{"compound": "intermetallic MoIr₃Al₂", "space_group": "No. 123", "method": "PBEsol+DMFT", "max. long-lived d moment (PM state) [μB]": 0.148, "maximum short-time (τ = 0) d-shell moment [μB]": 1.778, "quasiparticle mass renormalisation": 1.076}
{"compound": "Cs₂NiBrCl₅", "space_group": "No. 107", "system": "ε_biax = +2.4% in the (001) plane", "method": "GGA-PBEsol", "average volume per atom [Å³/atom]": 29.6}
{"compound": "lanthanum yttrium gold oxide (La₂YAu₃O₆)", "space_group": "No. 12", "method": "GGA-PBEsol", "average distance from the Au site to its 2 nearest neighbors [angstrom]": 1.994}
{"compound": "In₃GaAs₂Sb₂", "space_group": "No. 25", "method": "DFT-LDA", "formation enthalpy [eV atom⁻¹]": -0.15}
{"compound": "LaMnSiN", "space_group": "No. 129", "method": "DFT-LDA", "lowest ω_opt(Γ) (< 0 if imaginary) [cm-1]": 96.91}
{"compound": "KV₂S₂O", "space_group": "No. 123", "system": "+1.6% biaxial (001) strain at constant perpendicular cell length", "method": "HSE", "magnetic moment [μB/atom]": 0.00}
{"compound": "vanadium cadmium iodide (VCdI₄)", "space_group": "No. 12", "method": "r2SCAN+D3(BJ)", "a-axis length [angstrom]": 15.41, "unit-cell parameter b [angstrom]": 4.165, "unit-cell edge length c [angstrom]": 7.272, "D_calc [g/cm3]": 5.404, "mean nearest-neighbor separation [angstrom]": 2.883, "lattice parameter β (conventional cell) [deg]": 117.9}
{"compound": "aluminum antimonide (AlSb)", "space_group": "No. 166", "system": "4 GPa", "method": "GGA-PBEsol", "average volume per atom [Å³/atom]": 21.0, "experimental value": "AlSb (F-43m) at ambient pressure: volume = 28.86 Å³/atom (diffraction)"}
{"compound": "sodium tantalum oxide (NaTaO₂)", "space_group": "No. 194", "method": "vdW-DF-C09", "elastic constant C13 [GPa]": 60.91, "elastic constant C33 [GPa]": 264.9, "elastic constant C44 [GPa]": 90.21, "ν (Hill average)": 0.214, "longitudinal wave velocity of the polycrystalline aggregate [km/s]": 5.976, "shear sound speed (polycrystalline) [km/s]": 3.607}
{"compound": "L12 Fe3Ga", "space_group": "Pm-3m", "system": "+2% uniaxial strain along [110]", "method": "GGA-PBEsol", "D(E) averaged from about 0.2 eV below to about 0.2 eV above EF [states/eV per atom]": 0.464, "mean Fermi speed [10⁵ m/s]": 2.887, "degree of spin polarisation around EF [%]": -27.97, "maximum local spin moment [μB]": 2.411, "strain energy Es [meV per atom]": 1.618, "uniaxial normal stress (compression negative) [GPa]": 2.235, "experimental value": "unstrained Fe3Ga (Fm-3m): ordered moment = 1.5 μB (for Fe, 298 K, site A)"}
{"compound": "In₅GaSb₅As", "space_group": "No. 156", "method": "r²SCAN", "a-axis length [angstrom]": 4.538, "unit-cell edge length c [angstrom]": 22.25, "D_calc [g/cm3]": 5.555, "mean nearest-neighbor separation [angstrom]": 2.744, "minimum distance from As to its nearest neighbors [angstrom]": 2.647, "longest As–X distance (X = first-shell neighbor) [angstrom]": 2.732}
{"compound": "C2H8ClNOGe", "space_group": "P-1", "method": "r2SCAN+D3(BJ)", "D_calc [g/cm3]": 1.839, "mean nearest-neighbor separation [angstrom]": 1.314, "a-axis length [angstrom]": 5.759, "unit-cell parameter b [angstrom]": 6.469, "unit-cell edge length c [angstrom]": 8.869, "average distance from the Ge site to its 2 nearest neighbors [angstrom]": 1.510}
{"compound": "Al₃PO₇", "space_group": "No. 160", "method": "GGA-PBEsol", "me* [m0]": 0.42}
{"compound": "yttrium ruthenium tin germanide (Y₃RuSn₃Ge₂)", "space_group": "No. 189", "system": "uniaxial [11̄00] strain of +0.75%", "method": "HSE", "average volume per atom [Å³/atom]": 22.1}
{"compound": "Pb₇Se₃Te₄", "space_group": "No. 166", "system": "uniaxial [0001] strain of -0.8%", "method": "r²SCAN", "remark": "doubtful", "me* [m0]": 0.15}
{"compound": "C₃H₅N₅", "space_group": "No. 14", "system": "1 GPa", "method": "PET-OMat-S+D3(BJ) (machine-learned potential)", "average volume per atom [Å³/atom]": 8.3, "experimental value": "C3H5N5 (P21/c) at ambient pressure: volume = 9.31 Å³/atom (295 K, diffraction)"}
{"compound": "intermetallic Ta₂V₃W", "space_group": "No. 166", "system": "ε_biax = +2% in the (112̄0) plane", "method": "HISS+SOC", "D(E) averaged from about 0.2 eV below to about 0.2 eV above EF [states/eV per atom]": 0.263}
{"compound": "Ti₁₀B₅CSi₄", "space_group": "No. 6", "system": "uniaxial [100] strain of +1%, laterally clamped", "method": "GGA-PBEsol", "D(E) averaged from about 0.4 eV below to about 0.4 eV above EF [states/eV per atom]": 0.491, "strain energy Es [meV per atom]": 0.834, "uniaxial normal stress (compression negative) [GPa]": 2.278}
{"compound": "chromium zinc carbide (Cr₂ZnC)", "space_group": "No. 166", "method": "HSE", "computed electronic band gap [eV]": 0.00}
{"compound": "barium calcium arsenide (Ba₂CaAs₂)", "space_group": "No. 72", "method": "r²SCAN", "directionally averaged hole effective mass (harmonic mean) [m0]": 0.386}
{"compound": "C₁₀Br₈N₂", "space_group": "No. 14", "method": "r2SCAN+D3(BJ)", "remark": "doubtful", "me* [m0]": 2.61}
{"compound": "Al5PSb4", "space_group": "I-4", "system": "at 1.5 GPa", "method": "SCAN", "directionally averaged hole effective mass (harmonic mean) [m0]": 0.259}
{"compound": "Ta₂WSiC₄", "space_group": "No. 156", "method": "r²SCAN", "D_calc [g/cm3]": 10.02, "mean nearest-neighbor separation [angstrom]": 1.979, "a-axis length [angstrom]": 3.254, "unit-cell edge length c [angstrom]": 11.24, "average distance from the W site to its 4 nearest neighbors [angstrom]": 2.064}
{"compound": "potassium lead fluoride (KPbF₃)", "space_group": "No. 221", "method": "GGA-PBEsol", "remark": "doubtful; without LO-TO splitting", "highest phonon wavenumber at q = 0 (without LO–TO splitting) [cm-1]": 188}